First-principles data

We ran r2SCAN on SnGeO₄ in #65 (-2.4% (100) biaxial strain) and found that its unit-cell edge length a is 6.509 Å, its lattice parameter b is 6.394 Å, its cell length c is 2.977 Å, its density ρ is 6.844 g/cm3, its nearest-neighbor distance averaged over all atoms is 1.912 Å and its d_min(Ge–first shell) is 1.885 Å.
We ran PET-MAD-S 1.6 (machine-learned potential) on Mg₃Sn₃Se₂Te₄ in #12 and found that its volume is 28 Å³/atom.
When Zn₃Pb₅Se₄Te₄ in #8 is calculated with PET-OMat-S (machine-learned potential), the formation energy per atom is -0.4 eV per atom.
We ran r2SCAN on HfTi₇O₁₆ in #1 (uniaxially strained by +2% along [001], zero transverse strain) and found that its conduction-band effective mass is 2.00 mₑ.
We ran r2SCAN on Hf₂CoSi₂ in #12 (biaxially strained by +3% in the (001) plane, cell otherwise fixed) and found that its nearest-neighbor distance averaged over all atoms is 2.474 Å, its d_min(Hf–first shell) is 2.692 Å and its first-shell Hf bond distance (max.) is 3.468 Å.
We ran HSE03 on TaIr in #63 and found that its volume is 16 Å³/atom. As measured, TaIr (Pmma) has a volume of 15.47 Å³/atom (diffraction).
We ran rMS-RPBEl on Ir12Co2Ni in I4/m and found that its DOS near E_F (about ±0.4 eV) is 0.987 states/eV per atom, its spin polarization P close to the Fermi level is -0.92 % and its highest spin magnetic moment among all atomic sites is 1.666 μ_B.
When VMoPt8 in P4/m is calculated with HSE06, the compression modulus is 285 GPa.
When TaTi₅C₄ in #156 is calculated with HSE06, the DOS near E_F (about ±0.2 eV) is 0.215 states/eV per atom, the spin polarization P close to the Fermi level is 4.08 % and the highest spin magnetic moment among all atomic sites is 0.339 μ_B.
When BaAg₂AlSe₄ in #121 is calculated with HSE06, the lowest q = 0 optical phonon frequency ν_opt (minus sign if imaginary) is 17.88 cm^-1.
When Ti₂HfMoC₄ in #12 (+1.5% (001) biaxial strain) is calculated with PBEsol, the volume is 11 Å³/atom.
When Fe₃Pd₃Mn₂ in #47 is calculated with LDA (remark: not the ground state), the DOS near E_F (about ±0.2 eV) is 1.229 states/eV per atom, the spin polarization P close to the Fermi level is -41.16 % and the highest spin magnetic moment among all atomic sites is 3.180 μ_B.
We ran PBEsol on BaVAs2O8 in C2/m (at 5 GPa) and found that its total magnetic moment per atom is 0.1 Bohr magnetons per atom.
When V₂CoNi₂Si₄ in #156 is calculated with PET-OMat-S (machine-learned potential), the volume is 14 Å³/atom.
We ran EAM (force field) on PtPd₃Ni₄ in #139 (+3% (001) biaxial strain) and found that its strain energy per atom is 6.892 meV atom⁻¹ and its half-trace of the in-plane stress tensor (compression negative) is 2.524 GPa.
We ran HSE06+D3 on C4Cl4S3 in P-1 (remark: doubtful) and found that its directionally averaged hole effective mass (harmonic mean) is 4.413 mₑ.
We ran MACE-MPA-0 (machine-learned potential) on Sc₃Zn₄ in #139 (remark: without LO-TO splitting) and found that its highest phonon wavenumber at q = 0 (without LO–TO splitting) is 174 cm^-1.
We ran r2SCAN on FeCo₂Al₄ in #139 (remark: doubtful) and found that its total magnetic moment per atom is 0.0 Bohr magnetons per atom.
We ran r2SCAN on MnGaGe in #129 (biaxially strained by +2% in the (001) plane, cell otherwise fixed) and found that its DOS near E_F (about ±0.2 eV) is 0.504 states/eV per atom, its spin polarization P close to the Fermi level is -13.06 % and its highest spin magnetic moment among all atomic sites is 2.996 μ_B. In experiments on unstrained MnGaGe (Cu2Sb type, P4/nmm), the ordered moment is 1.66 μB (for Mn, M(I) site).
We ran vdW-DF-cx on HfNiSi₃ in #10 (+0.8% (100) biaxial strain) and found that its DOS near E_F (about ±0.2 eV) is 0.193 states/eV per atom.
When C₂₈H₂₂O₂S₄ in #14 (1.5 GPa) is calculated with r²SCAN+D3(BJ), the directionally averaged hole effective mass (harmonic mean) is 1.319 mₑ.
When Na₂TlInCl₄ in #74 is calculated with PET-MAD-S 1.6 (machine-learned potential), the compression modulus is 23 GPa.
When monoclinic Cu2GeS3 in Cc (-2% biaxial strain in the (100) plane) is calculated with r2SCAN (remark: doubtful: two programs disagree under PBEsol), the strain energy per atom is 8.254 meV atom⁻¹.
We ran PBEsol on K₅AgO₂Te in #123 and found that its C13 is 15.26 GPa, its C33 is 52.61 GPa, its C44 is 7.67 GPa, its Voigt-Reuss-Hill Poisson ratio ν_VRH is 0.298, its v_L (polycrystal) is 3.651 km s⁻¹ and its transverse elastic wave velocity in the polycrystal is 1.959 km s⁻¹.